Calculated properties

* AuInCl4 in C2/m, on the lattice of AgInCl4: PBE+D3(BJ) mean distance to the nearest neighbour 2.560 Å, mean distance from the Au site to its 6 nearest neighbours 2.756 Å
* Re2SeTe7W2 in P3m1, no. 156: DFT-r2SCAN (remark: doubtful: it includes the strain energy of another functional's geometry) formation energy 0.00 eV per atom
* AgNO2 in Imm2, +2.4% uniaxial strain along [100]: rVV10 hole mass (harmonic mean over directions) 1.761 m_e, energy relative to the unstrained cell 0.362 meV/atom, uniaxial stress, positive in tension 0.321 GPa
* trigonal Te in P3_121, no. 152: rSCAN (remark: doubtful: the gap is so narrow that the bands may be crossed or inverted) calculated smallest direct gap 0.129 eV [experiment: band gap 0.33 eV]
* ordered AlSb0.75As0.25 in P3m1, no. 156: PET-MAD-S 1.6 (machine-learned potential) bulk modulus 55 GPa
* Co2Ni2PtSi3 in Pm, no. 6: SevenNet-l3i5 (machine-learned potential) (remark: doubtful: it relaxed to a cell whose proportions differ from the given one's by over 8%) volume 12.8 Å³ per atom
* ordered Mg0.5Zn0.5Se in P6_3mc, no. 186: DFT (LDA) lattice constant a 4.042 Å, lattice constant c 13.29 Å, density 4.373 g/cm³, mean distance to the nearest neighbour 2.448 Å, shortest distance from Se to its first shell of neighbours 2.417 Å, longest distance from Se to its first shell of neighbours 2.554 Å
* Co5Ni3Si2Ge2 in Pmm2: PET-OMat-S (machine-learned potential) formation energy -0.29 eV per atom
* anatase-type O2Sn in I4_1/amd, no. 141, uniaxially strained by -2% along [110]: rigid-ion Morse (force field) volume 13.2 Å³ per atom [experiment: unstrained O2Sn (P42/mnm): volume 11.97 Å³/atom (diffraction)]
* hexagonal InNi2, P = 8 GPa: DFT-r2SCAN lattice constant a 4.208 Å, lattice constant c 5.100 Å, density 9.862 g/cm³, mean distance to the nearest neighbour 2.470 Å, shortest distance from Ni to its first shell of neighbours 2.429 Å, longest distance from Ni to its first shell of neighbours 2.744 Å [experiment: InNi2 (β, NiAs type, P63/mmc) at ambient pressure: a = 4.17, c = 5.12 Å]
* rutile HfO2: DFT-PBE energy relative to the P21/c structure 27.52 meV/atom
* As2Cl2InTa in Pm, no. 6, +1.6% isotropic strain within the (001) plane: PBE+D3(BJ) lattice constant a 6.095 Å, lattice constant b 3.675 Å, lattice constant c 7.065 Å, density 5.437 g/cm³, mean distance to the nearest neighbour 2.550 Å, shortest distance from As to its first shell of neighbours 2.470 Å
* Al2CdO6Sn in P-3m1, no. 164: MACE-MPA-0+D3(BJ) (machine-learned potential) shear modulus (Hill average) 50.60 GPa, Young's modulus (Hill average) 133.0 GPa, elastic constant C11 254.4 GPa, elastic constant C12 118.1 GPa, elastic constant C13 104.9 GPa, elastic constant C33 99.09 GPa
* Ge4Ni3Pt in Pm, no. 6: DFT-PBEsol formation energy -0.41 eV per atom
* AlLu2O6Sc in R3, no. 146: WC formation energy -3.58 eV per atom
* N3NbTi2 in Immm, no. 71, +2% equibiaxial strain in (100), other strain components zero: DFT-PBE mean distance to the nearest neighbour 2.154 Å, shortest distance from N to its first shell of neighbours 2.139 Å, longest distance from N to its first shell of neighbours 2.224 Å
* SnSi7C8 in R3m, +3.6% shear strain between [0001] and [1-100]: revTPSS (remark: doubtful) mean electron effective mass 0.54 electron masses
* rock-salt TiN in Fm-3m, +1% uniaxial strain along [110]: MEAM (force field) lowest optical phonon at the zone centre (negative if imaginary) 533.8 cm⁻¹
* AsGa3O12P2 in C2, no. 5, +1.6% equibiaxial strain in (100), other strain components zero: MACE-MPA-0+D3(BJ) (machine-learned potential) energy relative to the unstrained cell 1.868 meV/atom, mean in-plane stress, positive in tension 1.351 GPa
* hcp Ru in P63/mmc: DFT-PBEsol volume 13.3 Å³ per atom [experiment: volume 13.57 Å³/atom (diffraction)]
* Cd3SeTe2 in C2, no. 5, +3% equibiaxial strain in (001), other strain components zero: PET-OMAD-S (machine-learned potential) energy relative to the unstrained cell 14.94 meV/atom, mean in-plane stress, positive in tension 2.623 GPa
* double perovskite Ba2ScNbO6 in Fm-3m: DFT (LDA) calculated smallest direct gap 2.693 eV
* GeN2Zr in P-6m2, no. 187: DFT-PBE formation energy -0.38 eV per atom
* AlBrNNa in R3m, no. 160, P = 1 GPa: DFT-PBEsol change in volume -5.911 %